Simulation summary

Crystal & Space group & Case & Functional & Remark & Result & measured \\
\hline
zinc-blende SiGe & F-43m & +1.2% biaxial strain in the (110) plane & Tersoff (force field) & without LO-TO splitting & top optical phonon 442 cm⁻¹ & Si0.5Ge0.5 (diamond-type random alloy, Fd-3m): highest zone-centre phonon 490 cm⁻¹ (film, 300 K, Raman scattering) \\
rhombohedral Li$_{4}$MnCo$_{3}$O$_{8}$ & R$\bar{3}$m & - & PBE & - & lattice constant a 5.721 Å; lattice constant c 14.10 Å; density 4.829 g/cm³; mean distance to the nearest neighbour 1.986 Å; shortest distance from Co to its first shell of neighbours 1.945 Å; longest distance from Co to its first shell of neighbours 1.951 Å & - \\
monoclinic GaAlO$_{3}$ & Cm & (100) in-plane biaxial strain of -2.4% & PBEsol & - & volume 9.8 Å³ per atom & - \\
rhombohedral NaNbS$_{3}$ & R3c & - & PBE & - & mean electron mass 0.52 electron masses & - \\
rhombohedral InSbSeTe$_{2}$ & R3m & - & rev-vdW-DF2 & - & volume 30.1 Å³ per atom & - \\
Sb2S3 & - & sheet, +0.5% biaxial strain in its plane & PBEsol & - & electron affinity 5.25 eV & - \\
monoclinic ordered Ge$_{0.4}$Si$_{0.6}$O$_{2}$ & C2 & - & r2SCAN & - & mean electron mass 0.67 electron masses & - \\
InGa2As3 & Imm2 & +4.5% uniaxial strain along [001], other dimensions held & SevenNet-0 (machine-learned potential) & without LO-TO splitting & top optical phonon 201 cm⁻¹ & - \\
orthorhombic ordered Sn$_{0.5}$Ge$_{0.25}$Si$_{0.25}$O$_{2}$ & Cmmm & ε_[001] = -1.2%, uniaxial & PBEsol & - & longest distance from Ge to its first shell of neighbours 1.949 Å; mean transverse strain 0.397 % & - \\
orthorhombic ScTaCd$_{2}$As$_{2}$ & F222 & - & PBEsol & - & density of states within about 0.2 eV of the Fermi level 0.762 states/eV per atom & - \\
rhombohedral ordered Ga$_{1.5}$Al$_{0.5}$O$_{3}$ & R3 & - & PBEsol & - & calculated smallest direct gap 3.261 eV & Ga1.5Al0.5O3 (alloy, monoclinic beta, C2/m): band gap 5.15 eV (film, XPS energy loss onset) \\
MgCu2-type ScAl$_{2}$ & - & - & CHGNet 0.3.0 (machine-learned potential) & - & bulk modulus 71 GPa & - \\
HfPtS2Se2 & P2/m & +1.12% shear strain between [001] and [010] & LDA & - & calculated band gap 0.32 eV & - \\
trigonal HfSi$_{2}$C$_{2}$Sn & P3m1 & - & PET-MAD-S 1.6 (machine-learned potential) & - & lowest optical phonon at the zone centre (negative if imaginary) 17.95 cm⁻¹ & - \\
monoclinic ordered W$_{0.5}$Mo$_{0.5}$HfS$_{2.5}$Se$_{1.5}$ & Pm & - & PBE+D3(BJ) & - & volume 20.1 Å³ per atom & - \\
orthorhombic Ag$_{3}$Bi & Pmm2 & - & r2SCAN & - & density 10.60 g/cm³; mean distance to the nearest neighbour 2.942 Å; lattice constant a 3.317 Å; lattice constant b 4.758 Å; lattice constant c 5.289 Å; mean distance from the Bi site to its 12 nearest neighbours 3.125 Å & - \\